## VTiCN [R3m, No. 160], -1% uniaxial strain along [0001]
PET-OMAD-S (machine-learned potential) results
volume: 9.0 Å³ per atom

## AgInS<sub>2</sub> [R-3m, No. 166]
PET-OMat-S (machine-learned potential) results
volume: 20.3 Å³ per atom
experiment: volume 19.76 Å³/atom (diffraction)

## MoWO6 [P4mm], -2.4% biaxial strain in the (001) plane
DFT-PBE results
volume: 14.4 Å³ per atom

## Ag<sub>2</sub>AuBi [F-43m, No. 216]
PET-OMat-S (machine-learned potential) results
volume: 21.2 Å³ per atom

## TiNbAlC [P-3m1], +1.2% uniaxial strain along [1-100]
DFT-PBE results
volume: 14.5 Å³ per atom

## Co<sub>3</sub>Ag [Imm2, No. 44]
DFT-PBEsol results
volume: 12.0 Å³ per atom

## KBaTiBiO<sub>6</sub> [F-43m, No. 216], at 12 GPa
PBEsol+D3(BJ)-ATM results
volume: 12.3 Å³ per atom

## Bi<sub>2</sub>WO<sub>6</sub> [Cmce, No. 64], +2% uniaxial strain along [001]
DFT-PBEsol results
volume: 13.5 Å³ per atom
experiment: unstrained Bi2WO6 (Pca21): volume 13.55 Å³/atom (diffraction)

## ordered Sn<sub>0.5</sub>Si<sub>2.5</sub>N<sub>4</sub> [Pm, No. 6]
GFN1-xTB (tight binding) results
volume: 11.6 Å³ per atom

## PdCoSi [Amm2, No. 38]
PET-OMat-S (machine-learned potential) results
volume: 13.1 Å³ per atom

## MnFe<sub>2</sub>Co [P2/m, No. 10], +2% biaxial strain in the (001) plane
DFT-PBE results
volume: 11.7 Å³ per atom

## Sc2ZrN2S2 [P-6m2]
PET-OMAD-S (machine-learned potential) results
volume: 16.5 Å³ per atom

## ordered Hf<sub>0.5</sub>Ti<sub>0.5</sub>Si<sub>2</sub> [Amm2, No. 38], +3% biaxial strain in the (001) plane
PET-OMat-S (machine-learned potential) results
volume: 16.0 Å³ per atom

## AgAu2N [P4/mmm]
DFT-PBE results
volume: 20.2 Å³ per atom

## cubic GeTe [Fm-3m, No. 225]
PET-OMat-S (machine-learned potential) results
volume: 27.0 Å³ per atom
experiment: volume 26.81 Å³/atom (diffraction)

## Mo [Im-3m], +1.6% biaxial strain in the (001) plane
rSCAN results
volume: 16.0 Å³ per atom
experiment: unstrained Mo (Im-3m): volume 15.57 Å³/atom (diffraction)

## ZrMoSiGe [Pmmm, No. 47], at 6 GPa
rev-vdW-DF2 results
volume: 16.2 Å³ per atom

## Ag10Cu2Sn3Sb [Pm], +0.8% uniaxial strain along [010]
DFT-PBE results
volume: 18.7 Å³ per atom

## hcp Pd
DFT-r2SCAN results
volume: 15.1 Å³ per atom
experiment: Pd (Fm-3m): volume 14.71 Å³/atom (diffraction)

## Au [Fm-3m]
revPBE results
volume: 18.6 Å³ per atom
experiment: volume 16.88 Å³/atom (293 K, diffraction)

## Sc3In2N5 [R-3m]
DFT-PBE results
volume: 12.1 Å³ per atom

## ordered Cd<sub>0.4</sub>Zn<sub>0.6</sub>S<sub>0.6</sub>Se<sub>0.4</sub> [R3m, No. 160], -1.5% uniaxial strain along [0001]
DFT (LDA) results
volume: 22.1 Å³ per atom

## ordered GeZr<sub>0.5</sub>Hf<sub>0.5</sub>O<sub>3</sub> [Pmm2, No. 25]
DFT-PBEsol results
volume: 13.6 Å³ per atom

## PtNiAu2 [P2/m]
DFT-PBE results
remark: doubtful
volume: 15.7 Å³ per atom

## WMoCSi [P3m1, No. 156]
DFT-r2SCAN results
volume: 12.5 Å³ per atom

## ordered Hf<sub>1.5</sub>Zr<sub>0.5</sub>N [Amm2, No. 38], -2% biaxial strain in the (001) plane
PET-OMAD-S (machine-learned potential) results
volume: 14.8 Å³ per atom

## beta-Sn<sub>3</sub>N<sub>4</sub>
DFT-PBE results
volume: 17.2 Å³ per atom

## TiHfCN [Pm]
DFT-r2SCAN results
volume: 11.0 Å³ per atom

## InAl<sub>2</sub>As<sub>3</sub> [Cm, No. 8]
MACE-MPA-0 (machine-learned potential) results
volume: 25.3 Å³ per atom

## Mn5FeGe2 [Amm2]
SevenNet-0 (machine-learned potential) results
volume: 11.9 Å³ per atom

## rock-salt HfC [Fm-3m], -2% uniaxial strain along [001]
DFT-PBEsol results
volume: 12.1 Å³ per atom

## Cs<sub>2</sub>PtAuH<sub>6</sub> [Fm-3m, No. 225]
DFT-PBE results
volume: 17.0 Å³ per atom